Computed values

monoclinic AgCdInS₃ (No. 8) was studied in Boltzmann equation in r2SCAN+rVV10, where its off-diagonal share of the lattice thermal conductivity at 300 K from r2SCAN Boltzmann transport equals 8.69 %, its κL,max/κL,min at 300 K (r2SCAN, BTE) equals 1.72, its minimum over directions of the lattice thermal conductivity κl at 300 K from r2SCAN Boltzmann transport equals 0.87 W/(m·K), its r2SCAN Boltzmann-equation mean phonon linewidth relative to frequency at 300 K equals 3.54 %, its r2SCAN BTE lattice thermal conductivity at 300 K, averaged over x, y and z equals 1.12 W/(m·K) and its direction-averaged lattice thermal conductivity κL for 20 nm grains at 300 K from dispersion-corrected r2SCAN equals 0.686 W/(m·K). ilmenite-type MgGeO3 (R-3) was studied in Boltzmann equation in r2SCAN, where its off-diagonal share of the lattice thermal conductivity at 300 K from r2SCAN Boltzmann transport equals 2.17 %, its κL,max/κL,min at 300 K (r2SCAN, BTE) equals 1.26, its minimum over directions of the lattice thermal conductivity κl at 300 K from r2SCAN Boltzmann transport equals 14.44 W/(m·K), its r2SCAN Boltzmann-equation mean phonon linewidth relative to frequency at 300 K equals 1.16 % and its lattice thermal conductivity (κxx + κyy + κzz)/3 at 300 K in r2SCAN equals 16.96 W/(m·K). Within Boltzmann equation in r2SCAN+rVV10, Sc2GeTe4 (C2/m) is found to have an off-diagonal share of the lattice thermal conductivity at 300 K from r2SCAN Boltzmann transport of 14.00 %, a κL,max/κL,min at 300 K (r2SCAN, BTE) of 1.30, a minimum over directions of the lattice thermal conductivity κl at 300 K from r2SCAN Boltzmann transport of 1.05 W/(m·K), a r2SCAN Boltzmann-equation mean phonon linewidth relative to frequency at 300 K of 4.20 % and a r2SCAN BTE lattice thermal conductivity at 300 K, averaged over x, y and z of 1.17 W/(m·K). ZnCN2 (I-42d) was studied in Boltzmann equation in r2SCAN, where its off-diagonal share of the lattice thermal conductivity at 300 K from r2SCAN Boltzmann transport equals 7.37 %, its κL,max/κL,min at 300 K (r2SCAN, BTE) equals 1.20, its minimum over directions of the lattice thermal conductivity κl at 300 K from r2SCAN Boltzmann transport equals 5.95 W/(m·K), its r2SCAN Boltzmann-equation mean phonon linewidth relative to frequency at 300 K equals 2.37 % and its lattice thermal conductivity (κxx + κyy + κzz)/3 at 300 K in r2SCAN equals 6.34 W/(m·K). wurtzite-stannite Cu₂HgSiS₄ was studied in Boltzmann equation in r2SCAN, where its off-diagonal share of the lattice thermal conductivity at 300 K from r2SCAN Boltzmann transport equals 9.92 %, its κL,max/κL,min at 300 K (r2SCAN, BTE) equals 1.46, its minimum over directions of the lattice thermal conductivity κl at 300 K from r2SCAN Boltzmann transport equals 1.18 W/(m·K), its r2SCAN Boltzmann-equation mean phonon linewidth relative to frequency at 300 K equals 4.07 % and its r2SCAN BTE lattice thermal conductivity at 300 K, averaged over x, y and z equals 1.47 W/(m·K). tetragonal barium tritelluride (No. 113) was studied in Boltzmann equation in r2SCAN, where its off-diagonal share of the lattice thermal conductivity at 300 K from r2SCAN Boltzmann transport equals 13.26 %, its κL,max/κL,min at 300 K (r2SCAN, BTE) equals 1.17, its minimum over directions of the lattice thermal conductivity κl at 300 K from r2SCAN Boltzmann transport equals 0.59 W/(m·K), its r2SCAN Boltzmann-equation mean phonon linewidth relative to frequency at 300 K equals 3.63 % and its lattice thermal conductivity (κxx + κyy + κzz)/3 at 300 K in r2SCAN equals 0.60 W/(m·K). orthorhombic tetraindium triselenide (No. 58) was studied in Boltzmann equation in r2SCAN+rVV10, where its off-diagonal share of the lattice thermal conductivity at 300 K from r2SCAN Boltzmann transport equals 16.00 %, its κL,max/κL,min at 300 K (r2SCAN, BTE) equals 2.13, its minimum over directions of the lattice thermal conductivity κl at 300 K from r2SCAN Boltzmann transport equals 0.56 W/(m·K), its r2SCAN Boltzmann-equation mean phonon linewidth relative to frequency at 300 K equals 3.60 % and its r2SCAN BTE lattice thermal conductivity at 300 K, averaged over x, y and z equals 0.81 W/(m·K). Measurements on it find a thermal conductivity of 0.84 W/(m K) (polycrystal, 323 K, less the electrons' part, laser flash). cubic spinel cadmium indium oxide was studied in Boltzmann equation in r2SCAN, where its off-diagonal share of the lattice thermal conductivity at 300 K from r2SCAN Boltzmann transport equals 3.18 %, its κL,max/κL,min at 300 K (r2SCAN, BTE) equals 1.00, its minimum over directions of the lattice thermal conductivity κl at 300 K from r2SCAN Boltzmann transport equals 16.59 W/(m·K), its r2SCAN Boltzmann-equation mean phonon linewidth relative to frequency at 300 K equals 1.42 % and its r2SCAN BTE lattice thermal conductivity at 300 K, averaged over x, y and z equals 16.59 W/(m·K). CaFe2O4-type strontium scandate was studied in Boltzmann equation in r2SCAN, where its off-diagonal share of the lattice thermal conductivity at 300 K from r2SCAN Boltzmann transport equals 7.43 %, its κL,max/κL,min at 300 K (r2SCAN, BTE) equals 2.26, its minimum over directions of the lattice thermal conductivity κl at 300 K from r2SCAN Boltzmann transport equals 4.91 W/(m·K), its r2SCAN Boltzmann-equation mean phonon linewidth relative to frequency at 300 K equals 1.76 %, its r2SCAN BTE lattice thermal conductivity at 300 K, averaged over x, y and z equals 7.15 W/(m·K) and its average lattice thermal conductivity at 300 K for a grain size of 20 nm (r2SCAN) equals 3.49 W/(m·K). Within Boltzmann equation in r2SCAN, rock-salt scandium(III) nitride is found to have an off-diagonal share of the lattice thermal conductivity at 300 K from r2SCAN Boltzmann transport of 0.46 %, a κL,max/κL,min at 300 K (r2SCAN, BTE) of 1.00, a minimum over directions of the lattice thermal conductivity κl at 300 K from r2SCAN Boltzmann transport of 39.35 W/(m·K), a r2SCAN Boltzmann-equation mean phonon linewidth relative to frequency at 300 K of 1.26 % and a r2SCAN BTE lattice thermal conductivity at 300 K, averaged over x, y and z of 39.35 W/(m·K). In the lab, it shows a thermal conductivity of 27.9 W/(m K) (cubic). Within Boltzmann equation in r2SCAN, tetragonal SrZnAsF (No. 129) is found to have an off-diagonal share of the lattice thermal conductivity at 300 K from r2SCAN Boltzmann transport of 3.77 %, a κL,max/κL,min at 300 K (r2SCAN, BTE) of 1.64, a minimum over directions of the lattice thermal conductivity κl at 300 K from r2SCAN Boltzmann transport of 2.96 W/(m·K), a r2SCAN Boltzmann-equation mean phonon linewidth relative to frequency at 300 K of 2.19 %, a r2SCAN BTE lattice thermal conductivity at 300 K, averaged over x, y and z of 4.23 W/(m·K) and an average lattice thermal conductivity at 300 K for a grain size of 20 nm (r2SCAN) of 2.08 W/(m·K). pyrochlore Lu₂Ru₂O₇ was studied in Boltzmann equation in r2SCAN, where its off-diagonal share of the lattice thermal conductivity at 300 K from r2SCAN Boltzmann transport equals 14.68 % and its r2SCAN Boltzmann-equation mean phonon linewidth relative to frequency at 300 K equals 3.95 %. Within Boltzmann equation in r2SCAN, La2MgTiO6 (P21/c) is found to have an off-diagonal share of the lattice thermal conductivity at 300 K from r2SCAN Boltzmann transport of 12.00 %, a κL,max/κL,min at 300 K (r2SCAN, BTE) of 1.24, a minimum over directions of the lattice thermal conductivity κl at 300 K from r2SCAN Boltzmann transport of 3.89 W/(m·K), a r2SCAN Boltzmann-equation mean phonon linewidth relative to frequency at 300 K of 3.00 %, a r2SCAN BTE lattice thermal conductivity at 300 K, averaged over x, y and z of 4.33 W/(m·K) and an average lattice thermal conductivity at 300 K for a grain size of 20 nm (r2SCAN) of 1.87 W/(m·K). Within Boltzmann equation in r2SCAN, tetragonal CuGa₂AsTe₂ (No. 119) is found to have an off-diagonal share of the lattice thermal conductivity at 300 K from r2SCAN Boltzmann transport of 0.49 %, a κL,max/κL,min at 300 K (r2SCAN, BTE) of 1.68, a minimum over directions of the lattice thermal conductivity κl at 300 K from r2SCAN Boltzmann transport of 9.09 W/(m·K), a r2SCAN Boltzmann-equation mean phonon linewidth relative to frequency at 300 K of 0.73 % and a lattice thermal conductivity (κxx + κyy + κzz)/3 at 300 K in r2SCAN of 13.18 W/(m·K). Within Boltzmann equation in r2SCAN+rVV10, beta-gallium monosulfide is found to have an off-diagonal share of the lattice thermal conductivity at 300 K from r2SCAN Boltzmann transport of 0.16 %, a κL,max/κL,min at 300 K (r2SCAN, BTE) of 13.32, a minimum over directions of the lattice thermal conductivity κl at 300 K from r2SCAN Boltzmann transport of 3.07 W/(m·K), a r2SCAN Boltzmann-equation mean phonon linewidth relative to frequency at 300 K of 0.47 % and a r2SCAN BTE lattice thermal conductivity at 300 K, averaged over x, y and z of 28.24 W/(m·K). Experimentally, GaS (P63/mmc) has a thermal conductivity of 10 W/(m K) (single crystal, in the basal plane, 295 K, steady-state heat flow). monoclinic ordered Y₂Se₀.₅S₂.₅ (No. 12) was studied in Boltzmann equation in r2SCAN, where its off-diagonal share of the lattice thermal conductivity at 300 K from r2SCAN Boltzmann transport equals 3.00 %, its κL,max/κL,min at 300 K (r2SCAN, BTE) equals 4.45, its minimum over directions of the lattice thermal conductivity κl at 300 K from r2SCAN Boltzmann transport equals 1.49 W/(m·K), its r2SCAN Boltzmann-equation mean phonon linewidth relative to frequency at 300 K equals 1.30 % and its lattice thermal conductivity (κxx + κyy + κzz)/3 at 300 K in r2SCAN equals 3.87 W/(m·K). Within Boltzmann equation in r2SCAN, Sc2WO6 (P42/mnm) is found to have an off-diagonal share of the lattice thermal conductivity at 300 K from r2SCAN Boltzmann transport of 6.18 %, a κL,max/κL,min at 300 K (r2SCAN, BTE) of 1.10, a minimum over directions of the lattice thermal conductivity κl at 300 K from r2SCAN Boltzmann transport of 9.48 W/(m·K), a r2SCAN Boltzmann-equation mean phonon linewidth relative to frequency at 300 K of 2.30 % and a r2SCAN BTE lattice thermal conductivity at 300 K, averaged over x, y and z of 10.13 W/(m·K). zinc-blende BP (F-43m) was studied in Boltzmann equation in r2SCAN, where its off-diagonal share of the lattice thermal conductivity at 300 K from r2SCAN Boltzmann transport equals 0.11 %, its κL,max/κL,min at 300 K (r2SCAN, BTE) equals 1.00, its minimum over directions of the lattice thermal conductivity κl at 300 K from r2SCAN Boltzmann transport equals 470.27 W/(m·K), its r2SCAN Boltzmann-equation mean phonon linewidth relative to frequency at 300 K equals 0.15 % and its lattice thermal conductivity (κxx + κyy + κzz)/3 at 300 K in r2SCAN equals 470.3 W/(m·K). When BP (F-43m) is measured, the thermal conductivity is 350 W/(m K) (300 K). Within Boltzmann equation in r2SCAN, tetragonal AgGa₃As₂Se₂ (No. 115) is found to have an off-diagonal share of the lattice thermal conductivity at 300 K from r2SCAN Boltzmann transport of 4.85 %, a κL,max/κL,min at 300 K (r2SCAN, BTE) of 3.27, a minimum over directions of the lattice thermal conductivity κl at 300 K from r2SCAN Boltzmann transport of 0.95 W/(m·K), a r2SCAN Boltzmann-equation mean phonon linewidth relative to frequency at 300 K of 2.95 % and a r2SCAN BTE lattice thermal conductivity at 300 K, averaged over x, y and z of 2.38 W/(m·K). cubic CuMn₄GaS₈ (No. 216) was studied in Boltzmann equation in r2SCAN, where its off-diagonal share of the lattice thermal conductivity at 300 K from r2SCAN Boltzmann transport equals 6.00 % and its r2SCAN Boltzmann-equation mean phonon linewidth relative to frequency at 300 K equals 2.30 %. rhombohedral dialuminum trisulfide (No. 167) was studied in Boltzmann equation in r2SCAN, where its off-diagonal share of the lattice thermal conductivity at 300 K from r2SCAN Boltzmann transport equals 4.64 %, its κL,max/κL,min at 300 K (r2SCAN, BTE) equals 1.37, its minimum over directions of the lattice thermal conductivity κl at 300 K from r2SCAN Boltzmann transport equals 9.38 W/(m·K), its r2SCAN Boltzmann-equation mean phonon linewidth relative to frequency at 300 K equals 1.16 % and its r2SCAN BTE lattice thermal conductivity at 300 K, averaged over x, y and z equals 10.52 W/(m·K). Within Boltzmann equation in r2SCAN+rVV10, tetragonal digallium pentatelluride (No. 87) is found to have an off-diagonal share of the lattice thermal conductivity at 300 K from r2SCAN Boltzmann transport of 1.52 %, a κL,max/κL,min at 300 K (r2SCAN, BTE) of 1.68, a minimum over directions of the lattice thermal conductivity κl at 300 K from r2SCAN Boltzmann transport of 2.54 W/(m·K), a r2SCAN Boltzmann-equation mean phonon linewidth relative to frequency at 300 K of 1.16 %, a r2SCAN BTE lattice thermal conductivity at 300 K, averaged over x, y and z of 3.12 W/(m·K) and a direction-averaged lattice thermal conductivity κL for 20 nm grains at 300 K from dispersion-corrected r2SCAN of 1.08 W/(m·K). KNa2Sb (Fm-3m) was studied in Boltzmann equation in r2SCAN, where its off-diagonal share of the lattice thermal conductivity at 300 K from r2SCAN Boltzmann transport equals 12.13 %, its κL,max/κL,min at 300 K (r2SCAN, BTE) equals 1.00, its minimum over directions of the lattice thermal conductivity κl at 300 K from r2SCAN Boltzmann transport equals 1.25 W/(m·K), its mean relative phonon linewidth at 300 K (r2SCAN) equals 5.4 % and its r2SCAN BTE lattice thermal conductivity at 300 K, averaged over x, y and z equals 1.25 W/(m·K). monoclinic AgZnGaTe₃ (No. 8) was studied in Boltzmann equation in r2SCAN, where its off-diagonal share of the lattice thermal conductivity at 300 K from r2SCAN Boltzmann transport equals 2.07 %, its maximum-to-minimum directional phonon thermal conductivity ratio at 300 K from the r²SCAN functional equals 1.31, its r2SCAN phonon thermal conductivity κph in the direction of poorest heat conduction at 300 K equals 2.71 W/(m·K), its mean relative phonon linewidth at 300 K (r2SCAN) equals 2.1 % and its r2SCAN BTE lattice thermal conductivity at 300 K, averaged over x, y and z equals 3.08 W/(m·K).